hexagonal TcMoP (P-62m)
functional: r²SCAN
volume per atom: 14 Å^3/atom

tetragonal Ni4La3B4C3 (I4/mmm)
functional: r²SCAN
volume per atom: 13 Å^3/atom

CaIr2B2 (Fddd)
functional: r²SCAN
volume per atom: 15 Å^3/atom
experimental value: volume = 14.59 Å³/atom (diffraction)

monoclinic Ni4Pr2LaBa (P2_1/m), ISPIN = 1
functional: r²SCAN
volume per atom: 24 Å^3/atom

La4Th2C3 (P-3m1)
functional: r²SCAN+rVV10
volume per atom: 26 Å^3/atom

tetragonal TlBiP2O8 (I-4)
functional: r²SCAN+rVV10
volume per atom: 11 Å^3/atom

BaRh2 (P4332)
functional: PBEsol
volume per atom: 24 Å^3/atom

trigonal BiTlCl6 (P312)
functional: optB86b-vdW
volume per atom: 30 Å^3/atom

Ba3PbO (Imma), no spin
functional: PBE
volume per atom: 34 Å^3/atom
experimental value: Ba3PbO (Pm-3m): volume = 32.54 Å³/atom (diffraction)

defect chalcopyrite mercury thiogallate
functional: r²SCAN+rVV10
volume per atom: 22 Å^3/atom
experimental value: volume = 22.21 Å³/atom (diffraction)

ThB (Fm-3m)
functional: r²SCAN+rVV10
volume per atom: 21 Å^3/atom

Pd2ZrAl (P63/mmc)
functional: r²SCAN
volume per atom: 17 Å^3/atom